Simulation summary

[MACE-MPA-0 (machine-learned potential)] ordered Sc0.4In0.2Al0.4N (space group R-3m), uniaxially strained by +2% along [0001]: strain energy per atom = 4.729 meV atom⁻¹, σ (uniaxial, tension positive) = 7.171 GPa
[rVV10] h-boron nitride: volume per atom = 9.1 Å3/atom; vs experiment: volume = 9.04 Å³/atom (diffraction)
[PET-MAD-S 1.6 (machine-learned potential)] Li2SbVO6 (space group R-3): shear modulus (VRH average) = 106.0 GPa, VRH Young's modulus = 261.5 GPa, elastic stiffness coefficient c11 = 294.6 GPa, elastic stiffness coefficient c12 = 61.88 GPa, elastic stiffness coefficient c13 = 116.1 GPa, elastic stiffness coefficient c33 = 300.5 GPa
[HSE06@PBE] ZrSn4S8Se2 (space group P3m1), +1.5% biaxial strain parallel to (0001): calculated smallest valence-to-conduction band gap at the same k-point = 1.986 eV
[PBE] SnWS3Se (space group Ima2): density of states within about 0.4 eV of the Fermi energy = 0.384 states/eV per atom
[PBEsol] AlB2-type tantalum diboride (space group P6/mmm): bulk modulus B = 319 GPa; vs experiment: bulk modulus = 336.3 GPa (AlB2-type hexagonal, powder, equation of state from high-pressure X-ray diffraction)
[PBE] ordered Sn0.125Si0.875C (space group R3m), uniaxially strained by -0.5% along [0001]: volume per atom = 11.1 Å3/atom
[PBE] Cu (copper): volume per atom = 12.0 Å3/atom; vs experiment: volume = 11.81 Å³/atom (diffraction)
[r2SCAN] Ca3VO4 (space group Pm-3m): volume per atom = 12.7 Å3/atom
[PET-OMat-S (machine-learned potential)] NbNiCuAl (space group P4mm): bulk modulus B = 159 GPa
[r2SCAN] NaPbV2F9 (space group C2/c): largest atomic spin magnetic moment = 1.890 Bohr magnetons
[PBEsol] BaPbHf2O6 (space group P4/mmm), shear strain of +2.25% between the [110] and [001] directions (remark: doubtful): harmonic average of the effective mass of holes over crystal directions = 1.516 m₀
[MACE-MPA-0 (machine-learned potential)] ordered InGa0.5Al0.5S3 (space group R3): shear modulus (VRH average) = 16.89 GPa, VRH Young's modulus = 46.96 GPa, elastic stiffness coefficient c11 = 118.7 GPa, elastic stiffness coefficient c12 = 71.25 GPa, elastic stiffness coefficient c13 = 39.29 GPa, elastic stiffness coefficient c33 = 111.4 GPa
[HSE06@PBE] As2O3 (arsenic trioxide), 2D slab: calculated band gap = 5.46 eV
[PBEsol] Mn2ReCSn (space group P4/mmm), +1% biaxial strain parallel to (001): lattice strain perpendicular to the (001) planes = -0.379 %
[LDA] GaAl2 (space group P-3m1), -1.2% biaxial strain parallel to (0001) (remark: doubtful: the k-mesh, or the interpolation on it, may be too coarse; without LO-TO splitting): highest phonon wavenumber at q = 0 (without LO–TO splitting) = 268 cm^-1